Task: estimate the HSE06 result for orthorhombic SiS2 (Ibam).
Answer: computed minimum vertical gap between the valence and conduction bands 4.66 eV

Task: estimate the G0W0@PBE result for Na2In2GeS6 (Cc) (cell and ions relaxed in r2SCAN+rVV10).
Answer: computed minimum vertical gap between the valence and conduction bands 3.74 eV
Experiment gives it a band gap of 3.17 eV (powder, 298 K, UV-vis diffuse reflectance).

Task: estimate the optB86b-vdW result for Ba5Ta4O15 (P-3m1).
Answer: computed minimum vertical gap between the valence and conduction bands 3.10 eV

Q: What does r2SCAN give for LaOBr (P4/nmm)?
A: The computed minimum vertical gap between the valence and conduction bands is 4.29 eV.
Experiment gives it an optical gap of 5.35 eV (powder, diffuse reflectance edge).

Q: What does optB86b-vdW give for CdCl2 (R-3m)?
A: The computed minimum vertical gap between the valence and conduction bands is 3.59 eV.
When it is measured, the band gap is 6.4 eV (single crystal, near-normal-incidence reflectance).

Task: estimate the r2SCAN+D3 result for orthorhombic Al2W3O12 (remark: D3 may have made this false).
Answer: computed minimum vertical gap between the valence and conduction bands 5.10 eV

Task: estimate the SCAN result for Bi4Ge3O12 (I-43d).
Answer: computed minimum vertical gap between the valence and conduction bands 4.00 eV
Experiment gives it a band gap of 4.1 eV (eulytite, 298 K, approximate).

Task: estimate the LC-ωPBE result for cubic CsPbCl3 (Pm-3m) (cell and ions relaxed in r2SCAN+rVV10).
Answer: computed minimum vertical gap between the valence and conduction bands 6.99 eV

Q: What does CAM-B3LYP give for sillenite Bi12GeO20 (at the r2SCAN geometry)?
A: The computed minimum vertical gap between the valence and conduction bands is 6.84 eV.

Task: estimate the B3LYP result for cotunnite (PbCl2) (Pnma).
Answer: computed minimum vertical gap between the valence and conduction bands 5.17 eV
In the lab, it shows a band gap of 4.88 eV (orthorhombic, 298 K).

Q: What does HSEsol give for NaCl-type BaSe?
A: The computed minimum vertical gap between the valence and conduction bands is 2.90 eV.
Measurements on BaSe (Fm-3m) find a smallest direct gap of 3.66 eV (NaCl structure, 2 K, at X).

Q: What does PBE0 give for alpha-P4S3 (remark: it relaxed far from the starting structure)?
A: The computed minimum vertical gap between the valence and conduction bands is 4.53 eV.

Task: estimate the B3LYP result for Na2CdSnS4 (C2).
Answer: computed minimum vertical gap between the valence and conduction bands 3.19 eV

Q: What does HSE06 give for Cs2AgSbCl6 double perovskite (cell and ions relaxed in r2SCAN+rVV10)?
A: The computed minimum vertical gap between the valence and conduction bands is 3.26 eV.

Q: What does HSE06 with spin-orbit coupling give for BaHgS2 (Pmc21) (on the r2SCAN+rVV10 structure)?
A: The computed minimum vertical gap between the valence and conduction bands is 2.01 eV.

Q: What does HSE06+D3 give for LBO (LiB3O5) (Pna21)?
A: The computed minimum vertical gap between the valence and conduction bands is 8.42 eV.
Experimentally, LiB3O5 (Pna21) has an optical gap of 8.0 eV (single crystal, absorption edge at 155 nm).

Q: What does B3LYP give for Ba4Ge3S9Cl2 (P63)?
A: The computed minimum vertical gap between the valence and conduction bands is 4.02 eV.
In experiments on it, the band gap is 2.91 eV (hexagonal).

Q: What does r2SCANh give for PbCu2O2 (C2/c) (at the r2SCAN geometry)?
A: The computed minimum vertical gap between the valence and conduction bands is 1.60 eV.
Measurements on it find a band gap of 1.7 eV (powder, optical measurement).

Q: What does HSE06 give for orthorhombic SrH2?
A: The computed minimum vertical gap between the valence and conduction bands is 4.91 eV.

Task: estimate the HISS result for 2H-MoSe2 (P63/mmc) (on the r2SCAN+rVV10 structure).
Answer: computed minimum vertical gap between the valence and conduction bands 1.84 eV
In experiments on it, the smallest direct gap is 1.42 eV (bulk).

Q: What does HSE06 give for AgPd(IO3)3 (P-1) (at the r2SCAN geometry) (remark: it relaxed far from the starting structure)?
A: The computed minimum vertical gap between the valence and conduction bands is 3.37 eV.

Q: What does PBE0 give for demicheleite-(I) (BiSI) (cell and ions relaxed in r2SCAN+rVV10) (remark: it relaxed far from the starting structure)?
A: The computed minimum vertical gap between the valence and conduction bands is 3.13 eV.
Experiment gives BiSI (Pnma) a smallest direct gap of 1.63 eV (room-temperature photoluminescence peak).

Q: What does G0W0@r2SCAN, plus r2SCAN's shift by spin-orbit coupling give for Ga2SnGeS6 (Fdd2) (cell and ions relaxed in r2SCAN+rVV10)?
A: The computed minimum vertical gap between the valence and conduction bands is 2.56 eV.

Q: What does vdW-DF-cx give for Li2SiO3 (Cmc21)?
A: The computed minimum vertical gap between the valence and conduction bands is 5.55 eV.